Calculated properties

Task: estimate the r2SCAN+rVV10 result for the (001) surface of HfSnS3 (space group Pnma).
Answer: VBM depth below vacuum 5.70 eV

Q: What does r2SCAN give for Na2(BH4)Cl (space group P-4m2)?
A: The ρ_calc is 1.63 g/cm3, the energy above the convex hull of competing phases is 10 meV atom⁻¹ and the E_coh is 3.17 eV atom⁻¹.

Q: What does r2SCAN+rVV10 give for the ilmenite potassium metaantimonate (0001) surface?
A: The semilocal ionization energy is 4.15 eV and the electron affinity at the semilocal level is 0.35 eV.

Task: estimate the r2SCAN+rVV10 result for the tetragonal pentatantalum trisilicide (110) surface.
Answer: specific surface energy 3.10 J m-2

Q: What does r2SCAN+rVV10 give for hexagonal tungsten dinitride (space group P-6m2, hexagonal)?
A: The volume is 9.5 A^3/atom.
When WN2 (R-3m) is measured, the volume is 13.18 Å³/atom (diffraction).

Q: What does r2SCAN+rVV10 give for tetragonal cadmium thiogallate (space group I-42m, tetragonal)?
A: The formation energy from the elements is -0.82 eV atom⁻¹.

Q: What does r2SCAN give for YPaO4 (space group P4/mmm)?
A: The ρ_calc is 8.27 g/cm3 and the E_coh is 7.66 eV atom⁻¹.

Task: estimate the r2SCAN result for the (0001) face of trigonal lithium titanium nitride (Li2TiN2) (space group P-3m1, trigonal).
Answer: specific surface energy 0.37 J m-2

Q: What does our DFT code (LDA) give for deuterium in palladium (vacancy fraction 1000 ppm) at 180 °C with +0.8 GPa applied (remark: positive pressure is hydrostatic tension)?
A: The diffusion barrier is 0.292 eV, the trap binding energy E_b is 0.200 eV and the log₁₀ of the apparent diffusion constant in m²·s⁻¹ is -10.27.

Task: estimate the VASP (PBEsol) result for GaAs with C doping at a level of 10^17 cm⁻³ (growth conditions: 400 °C, anion share 0) (remark: an upper limit).
Answer: log10 of the compensating charge density in cm⁻³ 12 and log₁₀(solubility/cm⁻³) 10.00

Q: What does VASP (PBEsol) give for V Σ5(310) with two B?
A: The excess energy per unit grain boundary area is -1.74 J m-2, the E_seg is -2.46 eV per solute and the strengthening/embrittling energy (positive if embrittling) is -1.43 eV per solute.

Task: estimate the HSE06 result for rhombohedral sodium hexachloroplumbate (space group R-3, rhombohedral).
Answer: calculated direct band gap 2.91 eV